Calculations on Ta3B4 (Immm) (-1.2% (001) biaxial strain) with DFT (r2SCAN) yield a lattice constant a of 3.099 Å, a lattice constant b of 3.250 Å, a lattice constant c of 14.12 Å, a density of 13.69 g/cm³, a mean distance to the nearest neighbour of 2.060 Å and a shortest distance from Ta to its first shell of neighbours of 2.357 Å. Measurements on Ta3B4 (Immm) find a = 3.133 Å (on the paper's own axes). Measurements on unstrained Ta3B4 (D7b, orthorhombic, Immm) find a density of 13.5 g/cm³.
Calculations on ordered Ta3Te1.5S0.5 (Amm2) with r2SCAN+D3(BJ) yield a lattice constant a of 4.824 Å, a lattice constant b of 4.832 Å, a lattice constant c of 18.38 Å, a density of 11.63 g/cm³, a mean distance to the nearest neighbour of 2.745 Å and a shortest distance from Ta to its first shell of neighbours of 2.559 Å.
With r2SCAN+D3(BJ), we obtain for C8H12O4 (P-1) a lattice constant a of 5.674 Å, a lattice constant b of 5.938 Å, a lattice constant c of 6.197 Å, a density of 1.506 g/cm³, a mean distance to the nearest neighbour of 1.119 Å and a shortest distance from O to its first shell of neighbours of 0.972 Å.
Calculations on Ti6C3S2 (C2/m) (-1% biaxial strain in the (100) plane) with DFT (r2SCAN) yield a lattice constant a of 5.515 Å, a lattice constant b of 9.400 Å, a lattice constant c of 5.811 Å, a density of 4.490 g/cm³, a mean distance to the nearest neighbour of 2.158 Å and a shortest distance from C to its first shell of neighbours of 2.092 Å.